{"formula": "WVC", "sg": "Pmn2_1", "case": "uniaxial strain ε = -0.8% along [100]", "xc": "DFT (PBEsol)", "volume [Å3/atom]": 11.5}
{"formula": "cubic perovskite SrNbO3", "sg": "Pm-3m", "xc": "DFT (PBE)", "remark": "without LO-TO splitting", "top zone-centre optical mode [cm^-1]": 579}
{"formula": "rock salt ScN", "xc": "DFT-LDA", "Poisson's ratio (Hill)": 0.190, "vL (polycrystal) [km/s]": 10.00, "aggregate shear-wave velocity VS [km/s]": 6.184, "Debye temperature derived from elastic moduli [K]": 916.6, "measured": "Debye temperature 721 K"}
{"formula": "cubic PbTiO3", "sg": "Pm-3m", "xc": "DFT (PBE)", "harmonic average of the effective mass of holes over crystal directions [m_0]": 0.450}
{"formula": "TiCl2", "sg": "P-3m1", "case": "external pressure of 1.5 GPa", "xc": "PBE+D3(BJ)", "lattice parameter a [Å]": 3.215, "lattice parameter c [Å]": 6.104, "mass density [g/cc]": 3.608, "mean nearest-neighbour (NN) spacing [Å]": 2.451, "shortest bond length from Cl to its first coordination sphere [Å]": 2.451, "maximum first-shell bond length around chlorine [Å]": 2.451, "measured": "TiCl2 (P-3m1) at ambient pressure: a = 3.561, c = 5.875 Å, density 3.13 g/cm³ (298 K)"}
{"formula": "BN", "sg": "P-6m2", "xc": "rev-vdW-DF2", "volume [Å3/atom]": 8.9, "measured": "BN (F-43m): volume 5.91 Å³/atom (diffraction)"}
{"formula": "Ag3CuPd2Sn2", "sg": "Pm", "xc": "PET-OMat-S (machine-learned potential)", "ΔEf [eV/atom]": -0.18}
{"formula": "GaZn2CuSe4", "sg": "R3m", "case": "(0001) biaxial strain, ε = +2%", "xc": "r2SCAN meta-GGA", "volume [Å3/atom]": 23.3}
{"formula": "ordered In0.5Ga0.5N", "sg": "Ima2", "xc": "PET-MAD-S 1.6 (machine-learned potential)", "volume [Å3/atom]": 13.4}
{"formula": "monoclinic WNiO4", "case": "(001) biaxial strain, ε = +1.5%", "xc": "r2SCAN meta-GGA", "net spin moment [Bohr magnetons per atom]": 0.33}
{"formula": "HfFe6Ge6", "sg": "P6/mmm", "case": "spins alternating (0001) planes", "xc": "DFT (PBE)", "computed electronic band gap [eV]": 0.00}
{"formula": "CuTlSe2", "sg": "I-42d", "case": "+0.75% biaxial strain in the (001) plane", "xc": "PBE+U", "computed electronic band gap [eV]": 0.00}
{"formula": "ordered Ge0.125Si0.875", "sg": "Pmm2", "case": "+3% shear, axes [100] and [010]", "xc": "GFN1-xTB (tight binding)", "frequency of the lowest Γ-point optical mode (negative values denote imaginary frequencies) [cm^-1]": 92.38}
{"formula": "FeNi3GaAl3", "sg": "P4mm", "xc": "PET-OMat-S (machine-learned potential)", "ΔEf [eV/atom]": -0.51}
{"formula": "t-Te", "xc": "revPBE+D3(BJ)", "volume [Å3/atom]": 31.6, "measured": "volume 33.99 Å³/atom (diffraction)"}
{"formula": "Cs3RbCl4", "sg": "Cmmm", "xc": "DFT (PBE)", "volume [Å3/atom]": 35.9}
{"formula": "YCaNa3Se4", "sg": "P-43m", "xc": "DFT (PBEsol)", "bulk modulus B0 [GPa]": 36}
{"formula": "vacancy-ordered double perovskite SnCs2Cl6", "sg": "Fm-3m", "case": "(001) biaxial strain, ε = +2.4%", "xc": "r2SCAN meta-GGA", "remark": "doubtful", "harmonic average of the effective mass of holes over crystal directions [m_0]": 1.980}
{"formula": "LiPO2", "sg": "R-3m", "xc": "DFT (PBE)", "remark": "without LO-TO splitting", "top zone-centre optical mode [cm^-1]": 537}
{"formula": "MoTa3", "sg": "P4/mmm", "xc": "DFT-LDA", "remark": "without LO-TO splitting", "top zone-centre optical mode [cm^-1]": 206}
{"formula": "Nb2WMo2", "sg": "C2/m", "case": "+2.4% uniaxial strain along [010]", "xc": "PET-MAD-S 1.6 (machine-learned potential)", "strain energy Es [meV/atom]": 5.476, "stress along the uniaxial loading direction (positive for tension) [GPa]": 4.447}
{"formula": "RbSr2AsI2", "sg": "P-6m2", "xc": "DFT (PBEsol)", "me* [m_0]": 0.22}
{"formula": "YSc2In2N5", "sg": "Amm2", "xc": "r2SCAN meta-GGA", "total energy with respect to the I4mm-ordered phase [meV/atom]": 0.012}
{"formula": "PtOS", "sg": "P4/nmm", "xc": "DFT (PBE)", "computed electronic band gap [eV]": 0.00}